Simulation summary

| formula | space group | system | experimental value | functional | result |
|---|---|---|---|---|---|
| palmierite-type Ba₃Nb₂O₈ | R3̄m, no. 166 | +0.5% (0001) biaxial strain | - | hybrid DFT (HSE06) | calculated smallest direct gap 6.219 eV |
| TiSnZrS3Se3 | R3 | - | - | HSE06+D3(BJ) | calculated smallest direct gap 1.322 eV |
| Cd4Zn2S3Te3 | Cm | +0.5% biaxial strain in the (001) plane | - | GW (G0W0 from r2SCAN) | calculated smallest direct gap 1.157 eV |
| GePb₃SSe₂Te | C2/m, no. 12 | - | - | hybrid DFT (HSE06) | calculated smallest direct gap 0.812 eV |
| ordered Ba₀.₂₅Sr₀.₇₅O₂ | Fmmm, no. 69 | ε_[001] = -3%, uniaxial | - | DFT (r2SCAN) | calculated smallest direct gap 2.616 eV |
| Tl2Cu2ZrSe4 | C2/m | - | - | hybrid DFT (HSE06) | calculated smallest direct gap 0.941 eV |
| AlVO4 | I41/amd | on the lattice of ScVO4 | - | MS2 | calculated smallest direct gap 2.736 eV |
| GeS₂ | P4₂/nmc, no. 137 | at p = 3 GPa | - | mTASK | calculated smallest direct gap 2.843 eV |
| ScInPbCl6 | P312 | - | - | hybrid DFT (HSE06) | calculated smallest direct gap 3.990 eV; hole mass (harmonic mean over directions) 1.600 m_e |
| LiAlTe2 | I-42d | - | - | HSE06@PBE | calculated smallest direct gap 2.976 eV |
| ordered Ga₀.₆₂₅Al₀.₃₇₅As | Cm, no. 8 | at p = 8 GPa | - | PBE0@PBE | calculated smallest direct gap 2.532 eV |
| sodium gold hafnium telluride NaAu₃HfTe₄ | P4̄3m, no. 215 | +2.4% (001) biaxial strain | - | hybrid DFT (HSE06) | calculated smallest direct gap 1.592 eV; hole mass (harmonic mean over directions) 0.360 m_e; energy relative to the unstrained cell 5.814 meV/atom; mean in-plane stress, positive in tension 1.147 GPa |
| N₁₂P₆SZn₄ | I4̄3m, no. 217 | - | - | GW (G0W0 from r2SCAN) | calculated smallest direct gap 6.163 eV |
| pyrite-type GeN2 | Pa-3 | -2% uniaxial strain along [111] | - | evGW@r2SCAN | calculated smallest direct gap 5.144 eV; median energy of the optical transitions 10.74 eV |
| monoclinic FOSc | - | - | - | optB86b-vdW | calculated smallest direct gap 4.619 eV |
| lithium hafnium fluoride Li₂HfF₆ | P3̄1m, no. 162 | at p = 6 GPa | - | rev-vdW-DF2 | calculated smallest direct gap 7.940 eV |
| ZnB2C8N8 | P-3m1 | - | - | HSE06+D3(BJ) | calculated smallest direct gap 7.412 eV |
| AgSScTe | I2₁2₁2₁, no. 24 | - | - | DFT (r2SCAN) | calculated smallest direct gap 1.720 eV |
| C₈H₂Cl₄O₄ | C2/m, no. 12 | - | - | DFT (LDA) | calculated smallest direct gap 3.584 eV |
| magnesium tin bromide MgSnBr₆ | R3̄, no. 148 | - | - | GLLB-SC | calculated smallest direct gap 2.709 eV |
| Al₃BP₄ | Amm2, no. 38 | - | - | hybrid DFT (HSE06) | calculated smallest direct gap 1.783 eV |
| In2Al5As4Sb3 | R3m | - | - | hybrid DFT (HSE06) | calculated smallest direct gap 0.344 eV |
| Ba₂Cl₂PTl | P6̄m2, no. 187 | ε_[11̄00] = -2.25%, uniaxial | - | DFT-PBEsol | calculated smallest direct gap 0.560 eV |
| Pb2CdSn3S6 | C2/m | - | - | hybrid DFT (HSE06) | calculated smallest direct gap 0.747 eV; median energy of the optical transitions 2.983 eV |
| ε-InSe | P-6m2 | +3.6% uniaxial strain along [11-20], other dimensions held | unstrained InSe (P-6m2): band gap 1.31 eV (4 K, near-band-edge photoluminescence peak) | evGW0@r2SCAN | calculated smallest direct gap 1.135 eV |
| Hf₄S₃Se₇Sn | P3m1, no. 156 | ε_[11̄00] = +1.6%, uniaxial | - | PBE0 | calculated smallest direct gap 2.586 eV |
| C₁₄H₄S₁₂ | P2₁, no. 4 | ε_[100] = -1.6%, uniaxial | - | GW (G0W0 from r2SCAN) | calculated smallest direct gap 2.971 eV |
| aluminum selenide Al₂Se₃ | Pna2₁, no. 33 | ε_[100] = +0.8%, uniaxial | unstrained Al2Se3 (wurtzite, P63mc): band gap 3.1 eV (298 K) | hybrid DFT (HSE06) | calculated smallest direct gap 1.837 eV |
| Al₅AsIn₂P₆ | R3m, no. 160 | - | - | LAK | calculated smallest direct gap 2.648 eV |
| β-acetonitrile (C2H3N) | Cmc21 | at 2 GPa | - | PBEsol+D3(BJ) | calculated smallest direct gap 6.405 eV |
| cotunnite HfO₂ | Pnma, no. 62 | +3% (001) biaxial strain | unstrained HfO2 (phase not stated): smallest direct gap 5.9 eV | PBE0-1/3 | calculated smallest direct gap 6.549 eV |
| beryllium arsenide BeAs₂ | C2/c, no. 15 | +1.6% (001) biaxial strain | - | LAK | calculated smallest direct gap 0.928 eV |